Simulation summary

* monoclinic Ag3Au2InSn2 (space group Pm), uniaxial [001] strain of -1.6%: r2SCAN meta-GGA cell parameter a 5.672 Å, unit-cell parameter b 4.221 Å, length of lattice vector c 7.004 Å, crystal density 10.74 g/cm³, mean NN distance 2.829 Å, shortest Ag–X distance (X in the first shell) 2.815 Å
* orthorhombic CsScI4 (space group Cmmm): r2SCAN meta-GGA cell parameter a 11.71 Å, unit-cell parameter b 11.78 Å, length of lattice vector c 4.417 Å, crystal density 3.735 g/cm³, mean NN distance 3.026 Å
* Pd2Ni2GeSi3 (space group Pm): DFT (PBE) cell parameter a 5.482 Å, unit-cell parameter b 3.449 Å, length of lattice vector c 5.964 Å, crystal density 7.174 g/cm³, mean NN distance 2.359 Å, β angle of the conventional unit cell 90.44 °
* trigonal Cs2AgCrCl6 (space group P-3m1), uniaxial [11-20] strain of -2%: DFT (PBE) cell parameter a 7.379 Å, length of lattice vector c 6.648 Å, crystal density 3.428 g/cm³, mean NN distance 2.668 Å, shortest Cl–X distance (X in the first shell) 2.382 Å, d_max from Cl to its first coordination shell 2.386 Å
* monoclinic AlB5As6 (space group Pm), biaxially strained by +3% in the (100) plane: rev-vdW-DF2 cell parameter a 6.045 Å, unit-cell parameter b 3.596 Å, length of lattice vector c 8.893 Å, crystal density 4.558 g/cm³, mean NN distance 2.142 Å, shortest As–X distance (X in the first shell) 2.067 Å
* rhombohedral Ir6Pt (space group R-3m): DFT (PBE) cell parameter a 2.745 Å, length of lattice vector c 47.09 Å, crystal density 21.86 g/cm³, mean NN distance 2.720 Å, shortest Pt–X distance (X in the first shell) 2.745 Å, d_max from Pt to its first coordination shell 2.798 Å
* monoclinic MgCdZn2O4 (space group Pm): DFT (PBE) cell parameter a 5.442 Å, unit-cell parameter b 3.361 Å, length of lattice vector c 5.867 Å, crystal density 5.130 g/cm³, mean NN distance 2.018 Å, β angle of the conventional unit cell 90.51 °
* Be3Zn3S4Se2 (space group Cm), +0.5% uniaxial strain along [001]: DFT (PBE) cell parameter a 6.451 Å, unit-cell parameter b 11.15 Å, length of lattice vector c 6.485 Å, crystal density 3.851 g/cm³, mean NN distance 2.192 Å, shortest S–X distance (X in the first shell) 2.095 Å
* TiMo3Fe8 (space group P3m1), -1.5% uniaxial strain along [0001]: DFT-LDA cell parameter a 4.617 Å, length of lattice vector c 7.341 Å, crystal density 9.589 g/cm³, mean NN distance 2.379 Å, shortest Mo–X distance (X in the first shell) 2.659 Å, d_max from Mo to its first coordination shell 2.843 Å
* hexagonal Ta2NbN3 (space group P-6), biaxially strained by -3.6% in the (0001) plane: DFT (PBE) cell parameter a 5.046 Å, length of lattice vector c 2.981 Å, crystal density 12.55 g/cm³, mean NN distance 2.051 Å, shortest Ta–X distance (X in the first shell) 2.002 Å, d_max from Ta to its first coordination shell 2.143 Å
* orthorhombic HfZrN (space group Cmmm): DFT (PBEsol) cell parameter a 7.467 Å, unit-cell parameter b 7.612 Å, length of lattice vector c 3.247 Å, crystal density 10.21 g/cm³, mean NN distance 2.225 Å, shortest N–X distance (X in the first shell) 2.210 Å
* trigonal tellurium, biaxially strained by +0.8% in the (0001) plane: r2SCAN+D3(BJ) cell parameter a 4.501 Å, length of lattice vector c 5.910 Å, crystal density 6.131 g/cm³, mean NN distance 2.846 Å, shortest Te–X distance (X in the first shell) 2.846 Å, d_max from Te to its first coordination shell 2.846 Å [measured: unstrained Te (hexagonal, P3121): a = 4.457, c = 5.927 Å; unstrained Te (hexagonal-rhombohedral, P3121): density = 6.25 g/cm³]
* monoclinic Zn2SSe (space group Cm): r2SCAN meta-GGA cell parameter a 14.48 Å, unit-cell parameter b 3.904 Å, length of lattice vector c 9.317 Å, crystal density 4.752 g/cm³, mean NN distance 2.372 Å, β angle of the conventional unit cell 105.7 °
* RuCo3Si8 (space group Cmmm), -0.75% biaxial strain in the (001) plane: DFT (PBEsol) cell parameter a 7.520 Å, unit-cell parameter b 10.86 Å, length of lattice vector c 3.814 Å, crystal density 5.357 g/cm³, mean NN distance 2.302 Å, shortest Ru–X distance (X in the first shell) 2.402 Å
* hexagonal boron phosphide (space group P-6m2), biaxially strained by +2% in the (0001) plane: rev-vdW-DF2 cell parameter a 3.274 Å, length of lattice vector c 7.164 Å, crystal density 2.087 g/cm³, mean NN distance 1.890 Å, shortest B–X distance (X in the first shell) 1.890 Å, d_max from B to its first coordination shell 1.890 Å [measured: unstrained BP (sphalerite, F-43m): density = 2.9 g/cm³ (low-temperature form)]
* Ca3Pd6NiP4 (space group C2/m): DFT (PBE) cell parameter a 15.39 Å, unit-cell parameter b 4.048 Å, length of lattice vector c 9.271 Å, β angle of the conventional unit cell 125.6 °
* B2 ZrRu (space group Pm-3m), at 4 GPa: DFT (PBEsol) cell parameter a 3.212 Å, crystal density 9.639 g/cm³, mean NN distance 2.781 Å, shortest Ru–X distance (X in the first shell) 2.781 Å, d_max from Ru to its first coordination shell 2.781 Å, relative volume change -1.899 % [measured: ZrRu (Pm-3m) at ambient pressure: a = 3.25 Å (diffraction)]
* corundum-type indium oxide: DFT (PBE) cell parameter a 5.581 Å, length of lattice vector c 14.77 Å, crystal density 6.944 g/cm³, mean NN distance 2.158 Å [measured: a = 5.487, c = 14.51 Å (α, corundum), density = 7.3115 g/cm³ (α, corundum)]
* monoclinic B2NP (space group Cm): PBE+D3(BJ) cell parameter a 5.735 Å, unit-cell parameter b 2.747 Å, length of lattice vector c 4.954 Å, crystal density 2.892 g/cm³, mean NN distance 1.611 Å, β angle of the conventional unit cell 101.5 °
* tetragonal Ga3AlSb4 (space group P-4m2): DFT (PBEsol) cell parameter a 4.340 Å, length of lattice vector c 12.21 Å, crystal density 5.218 g/cm³, mean NN distance 2.652 Å
* rhombohedral yttrium oxide (space group R-3c), at 2 GPa: DFT (PBEsol) cell parameter a 5.736 Å, length of lattice vector c 14.82 Å, crystal density 5.327 g/cm³, mean NN distance 2.214 Å, minimum distance from Y to any other atom 2.214 Å [measured: Y2O3 (bixbyite, Ia-3) at ambient pressure: density = 5.06 g/cm³ (single crystal)]
* In3GaSb4 (space group P3m1), +1.5% biaxial strain in the (0001) plane: DFT (PBEsol) cell parameter a 4.595 Å, length of lattice vector c 14.82 Å, crystal density 5.523 g/cm³, mean NN distance 2.777 Å, shortest In–X distance (X in the first shell) 2.820 Å, d_max from In to its first coordination shell 2.838 Å
* orthorhombic Ba5HoNi3Ag3 (space group Pmc21): DFT (PBE) cell parameter a 4.548 Å, unit-cell parameter b 13.41 Å, length of lattice vector c 12.03 Å
* rhombohedral Pd2Co3 (space group R-3m): DFT (PBEsol) cell parameter a 2.609 Å, length of lattice vector c 31.28 Å, crystal density 10.52 g/cm³, mean NN distance 2.519 Å, shortest Co–X distance (X in the first shell) 2.396 Å, d_max from Co to its first coordination shell 2.634 Å